Calculated properties

- FGeO3PbRb (P-6m2, no. 187): r²SCAN hole effective mass m_h* harmonically averaged over directions 0.818 m0
- D03 triiron silicide, -1.2% uniaxial strain parallel to [001]: GGA-PBEsol density of electronic states g(E) within roughly 0.2 eV on either side of the Fermi level 0.919 states/eV per atom, ⟨v_F⟩ 2.040 10⁵ m/s, DOS spin polarization near E_F 15.68 %, largest local spin magnetic moment μ_spin 2.476 Bohr magnetons, strain-induced change in total energy 0.933 meV per atom, longitudinal stress in uniaxial tension (+) or compression (−) -2.186 GPa [experiment: unstrained Fe3Si (Fm-3m): ordered moment = 2.4 μB (for Fe)]
- Br6GaTi (R-3, no. 148): HSE theoretical band gap 0.00 eV
- TaIr3 (R-3m): GGA-PBEsol aggregate shear-wave velocity V_S 3.160 km/s, Debye temperature Θ_D from the average sound velocity 426.9 K
- CoHfInTi (P4mm, no. 99), -1% uniaxial strain parallel to [110]: GGA-PBEsol density of electronic states g(E) within roughly 0.2 eV on either side of the Fermi level 1.166 states/eV per atom, ⟨v_F⟩ 2.028 10⁵ m/s, DOS spin polarization near E_F 3.95 %, largest local spin magnetic moment μ_spin 0.656 Bohr magnetons, strain-induced change in total energy 0.598 meV per atom, longitudinal stress in uniaxial tension (+) or compression (−) -0.498 GPa
- C2H6Mg (P21/c): DFT-LDA theoretical smallest valence-to-conduction band gap at the same k-point 3.586 eV
- HfIn2Rh4Si (P4/mmm, no. 123), +1% equibiaxial strain in (001): r2SCAN+SOC average volume per atom 15.7 Å^3/atom
- C24H20ClNO2Se2 (P-1, no. 2): rev-vdW-DF2 (remark: doubtful) conduction-band effective mass 6.65 m0
- GaGd4Hg2Pt (Pmmm, no. 47), -0.75% uniaxial strain parallel to [010]: GGA-PBEsol density of electronic states g(E) within roughly 0.2 eV on either side of the Fermi level 0.850 states/eV per atom, DOS spin polarization near E_F 1.02 %, largest local spin magnetic moment μ_spin 7.021 Bohr magnetons, strain-induced change in total energy 0.130 meV per atom, longitudinal stress in uniaxial tension (+) or compression (−) -0.346 GPa
- Ag2SnCl6 (R-3), -1% biaxial strain in the (0001) plane: rev-vdW-DF2 theoretical band gap 1.55 eV
- Ag5F4Cl (I4/m): GGA-PBEsol average volume per atom 15.1 Å^3/atom
- Ge3SeTe2 (I4/mmm, no. 139): HSEsol theoretical band gap 0.36 eV
- CuNi5 (P-6m2, no. 187), -0.75% equibiaxial strain in (0001): GGA-PBEsol out-of-plane strain normal to (0001) 0.516 %
- C5MoNb3V (Cm, no. 8): r²SCAN average volume per atom 10.7 Å^3/atom
- Co2MnNi4Pt (P4/mmm, no. 123): mBEEF net spin moment 1.31 μB per atom
- Pb2Se3 (R-3m): HSE theoretical band gap 0.00 eV